First-principles data

## Ag2CdGeS3Se (Cm)
r2SCAN results
remark: without LO-TO splitting
highest zone-center phonon frequency: 366 cm⁻¹

## PdNiF6 (R-3), sheared by +2.25% between the [0001] and [11-20] axes
MACE-MPA-0 (machine-learned potential) results
remark: without LO-TO splitting
highest zone-center phonon frequency: 543 cm⁻¹

## AlN (R3m), [0001] axis strained uniaxially by +1.6%
PBEsol results
remark: without LO-TO splitting
highest zone-center phonon frequency: 829 cm⁻¹
experimental value: AlN (F-43m): highest zone-centre phonon 646 cm⁻¹ (film, infrared spectroscopic ellipsometry)

## K2NiF4-type Ca2SiO4, +2% equibiaxial strain in (100)
r2SCAN results
remark: without LO-TO splitting
highest zone-center phonon frequency: 783 cm⁻¹

## Ba2ZnWO6 (Fm-3m)
PBEsol results
remark: without LO-TO splitting
highest zone-center phonon frequency: 810 cm⁻¹
experimental value: highest zone-centre phonon 822 cm⁻¹ (powder, Raman)

## K2SnCl2I4 (C2/m)
r2SCAN+D3(BJ)-ATM results
remark: without LO-TO splitting
highest zone-center phonon frequency: 272 cm⁻¹

## InAl4P4As (R3m)
HSE06 results
remark: without LO-TO splitting
highest zone-center phonon frequency: 476 cm⁻¹

## KAuSe2 (P4/mbm)
r2SCAN results
remark: without LO-TO splitting
highest zone-center phonon frequency: 226 cm⁻¹
experimental value: highest zone-centre phonon 231 cm⁻¹ (far-infrared absorption)